DFT results

According to r²SCAN, Rb3Mo2I9 (rubidium molybdenum iodide) (space group R3m) has an average volume per atom of 42 Å3/atom. According to r2SCAN+U, F4 Fe1 Na4 O1 (space group P2_1/m) has an average volume per atom of 12 Å3/atom. According to HSEsol, Cs2LiTlF6 (cesium lithium thallium fluoride) (space group Fm-3m) has an average volume per atom of 16 Å3/atom. According to r²SCAN, LiEu2Ge3 (lithium europium germanide) (space group C2/m) has an average volume per atom of 23 Å3/atom. As measured, LiEu2Ge3 (Pnnm) has a volume of 24.29 Å³/atom (293 K, diffraction).